Computed values

SnIn2SrO6 [R-3, #148] / DFT-LDA / mean electron mass 0.32 electron masses
PtHfO4 [I4_1md, #109] / SG4 / computed smallest direct gap 1.105 eV
CoAgCuBr4 [I-4, #82], +3% uniaxial strain parallel to [110] / SOGGA / volume 26.1 Å³ per atom
rock-salt yttrium antimonide / PET-OMAD-S (machine-learned potential) / bulk modulus 66 GPa [measured: bulk modulus = 66 GPa (NaCl type)]
C2Cl4S2 [P2_1/c, #14] / ωB97X / computed band gap 9.45 eV
AlZr2 [I4/mcm, #140] / HISS / lowest optical phonon at the zone centre (negative if imaginary) 120.6 cm⁻¹
PbTiO3 (lead titanate) [P2_1/m, #11] / PET-OMAD-S (machine-learned potential) (remark: without LO-TO splitting) / top optical phonon 771 cm⁻¹ [measured: PbTiO3 (tetragonal, P4mm): highest zone-centre phonon = 794 cm⁻¹ (single crystal, A1(LO3) mode, Raman)]
B2 InRh / r2SCAN meta-GGA / lattice constant a 3.204 Å / density 10.99 g/cm³ / mean distance to the nearest neighbour 2.775 Å / mean distance from Rh to its 8 nearest neighbours 2.775 Å [measured: a = 3.2 Å (CsCl type (B2))]
T2-Al2MgC2 / PET-OMat-S (machine-learned potential) / volume 11.5 Å³ per atom [measured: volume = 11.49 Å³/atom (298 K, diffraction)]
SnAgY [F-43m, #216] / HSE06 hybrid DFT / computed band gap 0.00 eV
AgIr2In3 [P4/mmm, #123], in the Cd3Ir2Ag lattice / HSE06 hybrid DFT (remark: without LO-TO splitting) / top optical phonon 176 cm⁻¹
high-pressure δ-vanadium pentoxide, strained +3% in shear between [001] and [010] / N12 / computed band gap 1.28 eV [measured: unstrained V2O5 (Pmmn): band gap = 2.1 eV]
Bi4Ga4HgTe [R3m, #160] / PET-OMat-S (machine-learned potential) / lowest optical phonon at the zone centre (negative if imaginary) 18.23 cm⁻¹
RbCsIBr [Imm2, #44] / rVV10 (remark: doubtful: it includes the strain energy of another functional's geometry) / energy of mixing from CsRbBr2 and CsRbI2 in the P-6m2 structure 8.745 meV/atom
CaMg2N2 (calcium magnesium nitride) [P-3m1, #164], -1.5% uniaxial strain parallel to [0001] / GLLB-SC / computed smallest direct gap 4.298 eV [measured: unstrained CaMg2N2 (P-3m1): band gap = 3.25 eV (powder, optical reflectance)]
clausthalite (lead selenide), -2.4% uniaxial strain parallel to [111] / PET-OMAD-S (machine-learned potential) (remark: without LO-TO splitting) / top optical phonon 59 cm⁻¹ [measured: unstrained PbSe (NaCl type, Fm-3m): zone-centre TO phonon = 44 cm⁻¹ (77 K)]